DFT results

Crystal  Space group  Case  Theory  Result  measured
Fe2Co2Al3Si  P4/mmm  SL with (m, n) = (4, 4)  DFT (PBEsol)  electronic density of states near the Fermi level (within about 0.4 eV) 0.745 states/eV per atom; degree of spin polarisation around E_F -21.20 %; largest single-site spin moment (m_max) 0.465 μ_B; magnetocrystalline anisotropy energy (MAE, easy axis positive) -0.005 meV/atom; E_MCA/V (easy axis positive) -0.074 MJ/m³; local orbital moment on the most magnetic species 0.020 μ_B  -
Ni2In3  P-3m1  -  DFT (r2SCAN)  electronic density of states near the Fermi level (within about 0.4 eV) 0.324 states/eV per atom  -
CoPdNi6Ge4  P4mm  SL with (m, n) = (1, 1)  DFT (PBEsol)  electronic density of states near the Fermi level (within about 0.4 eV) 0.475 states/eV per atom  -
CoPdGe2  Pmc2_1  SL with (m, n) = (1, 1)  hybrid DFT (HSE06)  electronic density of states near the Fermi level (within about 0.4 eV) 0.172 states/eV per atom  -
EuCuSeF  P4/nmm  -  MS-PBEl  electronic density of states near the Fermi level (within about 0.4 eV) 1.705 states/eV per atom; degree of spin polarisation around E_F 99.95 %; largest single-site spin moment (m_max) 6.639 μ_B  -
ordered MnAl0.5Ga0.5  P4/mmm  -  DFT (PBEsol)  electronic density of states near the Fermi level (within about 0.4 eV) 0.567 states/eV per atom; degree of spin polarisation around E_F -35.33 %; largest single-site spin moment (m_max) 2.344 μ_B; magnetocrystalline anisotropy energy (MAE, easy axis positive) 0.153 meV/atom; E_MCA/V (easy axis positive) 1.929 MJ/m³; local orbital moment on the most magnetic species 0.025 μ_B  -
TaMoCu3Ni3  P3m1  SL with (m, n) = (2, 2)  DFT (r2SCAN)  electronic density of states near the Fermi level (within about 0.4 eV) 0.943 states/eV per atom  -
TaTi  P-3m1  SL with (m, n) = (2, 2)  vdW-DF3-opt1  electronic density of states near the Fermi level (within about 0.4 eV) 1.355 states/eV per atom  -
hcp silver  P6_3/mmc  -  DFT-LDA  electronic density of states near the Fermi level (within about 0.4 eV) 0.270 states/eV per atom  -
MnCo3  P4/mmm  -  BLYP  electronic density of states near the Fermi level (within about 0.4 eV) 1.281 states/eV per atom; degree of spin polarisation around E_F -23.18 %; largest single-site spin moment (m_max) 2.911 μ_B  Co0.75Mn0.25 (alloy, Fm-3m): ordered moment = 0.6 μB (for Co, average moment)
ordered Ta0.5Nb0.5S2  P3m1  SL with (m, n) = (2, 2)  HSE06+D3(BJ)  electronic density of states near the Fermi level (within about 0.4 eV) 0.433 states/eV per atom  -
TaAgCu2  I4/mmm  -  v2-sregTM  electronic density of states near the Fermi level (within about 0.4 eV) 0.395 states/eV per atom  -